First-principles data

[MACE-MPA-0 (machine-learned potential)] Ti3Al5 in Pmmm: volume = 16 Å³ per atom
[TPSS] thallium antimony telluride in R-3m: theoretical smallest direct gap = 0.204 eV
[DFT-r2SCAN] double perovskite Cs2AgInF6: theoretical band gap = 2.7 eV
[DFT-PBE] cubic perovskite potassium niobate: volume = 13 Å³ per atom [experiment: KNbO3 (P4mm): volume = 12.98 Å³/atom (diffraction)]
[DFT-PBEsol] LiCoOSe in R3m, at 1.5 GPa: volume = 12 Å³ per atom
[PET-MAD-S 1.6 (machine-learned potential)] HfNbN2 in Ama2: shear modulus (Hill average) = 184.1 GPa, Young's modulus (Hill average) = 436.2 GPa, highest zone-centre vibration of the computed cell = 674.1 cm⁻¹, energy relative to the P-6m2 order = 2.218 meV/atom, Poisson's ratio (Hill average) = 0.185, longitudinal speed of sound in a polycrystal = 6.515 km/s
[DFT-HSE06] NaBiTe2 in I4_1/amd: theoretical band gap = 0.7 eV
[MACE-MPA-0 (machine-learned potential)] D022 Pd3Ta in I4/mmm: lowest optical phonon at the zone centre (negative if imaginary) = 103.2 cm⁻¹